With HSEsol, we obtain for K2NaInAs2 (Ibam) a formation energy from the elements of -0.58 eV atom⁻¹.
Calculations on TlTi3N2 (P6_3/mmc) with DFT (r2SCAN) yield a formation energy from the elements of -1.34 eV atom⁻¹.
Calculations on Ba3Ir(CN)3 (P6_3/m) with DFT (r2SCAN) yield a formation energy from the elements of -0.78 eV atom⁻¹.
With r2SCAN+rVV10, we obtain for Rb2AgNbSe4 (Fddd) a formation energy from the elements of -1.08 eV atom⁻¹.
Calculations on BaSr2Ag (Pnma) with DFT (r2SCAN) yield a formation energy from the elements of -0.14 eV atom⁻¹.
Calculations on SrCa4Au2O8 (I4/mmm) with DFT (r2SCAN) yield a formation energy from the elements of -2.24 eV atom⁻¹.
Calculations on Mg3UN4 (P2/c) with DFT (r2SCAN) yield a formation energy from the elements of -1.26 eV atom⁻¹.
Calculations on orthorhombic perovskite CaZrS3 with r2SCAN+rVV10 yield a formation energy from the elements of -2.05 eV atom⁻¹.
Calculations on antifluorite Mg2Sn (Fm-3m) with DFT (r2SCAN) yield a formation energy from the elements of -0.26 eV atom⁻¹. In the lab, it shows a formation enthalpy of -76.57 kJ/mol.
With DFT (r2SCAN), we obtain for SrMg2 Laves phase a formation energy from the elements of -0.11 eV atom⁻¹. When SrMg2 (P63/mmc) is measured, the formation enthalpy is -21.4 kJ/mol.
With DFT (r2SCAN), we obtain for ZrMoN2 (R-3m) a formation energy from the elements of -1.07 eV atom⁻¹.
With DFT (r2SCAN), we obtain for Mg7Ag2 (P-3m1) a formation energy from the elements of -0.08 eV atom⁻¹.
Calculations on orthorhombic SrPbO3 with DFT (PBEsol) yield a formation energy from the elements of -1.80 eV atom⁻¹. Measurements on SrPbO3 (Pnma) find a formation enthalpy of -949.4 kJ/mol (powder, 298.15 K, isoperibol solution calorimetry in 6M HCl).
With DFT (r2SCAN), we obtain for HfPdGe (Pnma) a formation energy from the elements of -0.86 eV atom⁻¹.
Calculations on BaAl2Te2Se2 (Cccm) with r2SCAN+rVV10 yield a formation energy from the elements of -1.27 eV atom⁻¹.
With DFT (r2SCAN), we obtain for Ba5Ga6O14 (Cmc2_1) a formation energy from the elements of -2.50 eV atom⁻¹.
With r2SCAN+rVV10, we obtain for Ag4Zn3Al2 (P-1) a formation energy from the elements of -0.04 eV atom⁻¹.
Calculations on Hg3In2Se6 (C2) with r2SCAN+rVV10 yield a formation energy from the elements of -0.45 eV atom⁻¹.
With r2SCAN+rVV10, we obtain for In4AsTe3 (I4/mmm) a formation energy from the elements of -0.33 eV atom⁻¹.
Calculations on Sr3Ir (Pnma) with vdW-DF-cx yield a formation energy from the elements of -0.15 eV atom⁻¹.
With r2SCAN+rVV10, we obtain for Y2OsC2 (Pnma) a formation energy from the elements of -0.50 eV atom⁻¹.
With r2SCAN+rVV10, we obtain for Ag3CdSi2AsSe5 (P1) (spin polarisation off) a formation energy from the elements of -0.30 eV atom⁻¹.
With DFT (r2SCAN), we obtain for GaVO4 (I-4) a formation energy from the elements of -2.29 eV atom⁻¹.
With DFT (r2SCAN), we obtain for Sc2Ti2N3 (C2/m) a formation energy from the elements of -1.78 eV atom⁻¹.